Computed values

With r2SCAN+U, we obtain for triclinic Ca8Fe5Al3O20 (space group P1) a calculated smallest direct gap of 2.47 eV. With HSE06 hybrid DFT, we obtain for orthorhombic cadmium germanium nitride (CdGeN2) (space group Pna2_1) a calculated smallest direct gap of 2.30 eV, a mass density of 6.77 g/cm^3 and a formation energy with respect to competing phases of 59 meV atom⁻¹. Calculations on Ba3(AsO4)2 (space group R-3m) with r2SCAN meta-GGA yield a calculated smallest direct gap of 5.38 eV. Calculations on trigonal Sr3Ga3SbSi2O14 (space group P321) with HSE06 hybrid DFT yield a calculated smallest direct gap of 5.65 eV, a calculated E_g^SOC of 5.51 eV, a mass density of 4.78 g/cm^3 and a formation energy with respect to competing phases of -30 meV atom⁻¹. Calculations on Ba3Ti3O8 (space group Cmcm) with HSE06 hybrid DFT yield a calculated smallest direct gap of 1.43 eV, a mass density of 5.61 g/cm^3 and a formation energy with respect to competing phases of 3 meV atom⁻¹. Calculations on orthorhombic CsHoZnSe3 (space group Cmcm) with HSE06 hybrid DFT (remark: 4f levels left out) yield a calculated smallest direct gap of 3.13 eV and a calculated E_g^SOC of 3.01 eV. With HSE06 hybrid DFT, we obtain for CsTaN2 (space group I-42d) a calculated smallest direct gap of 3.26 eV. In experiments on CsTaN2 (Fd-3m), the band gap is 2.2 eV (powder, diffuse reflectance). With HSE06 hybrid DFT, we obtain for orthorhombic TlTaWO6 (space group Ima2) a calculated smallest direct gap of 4.71 eV.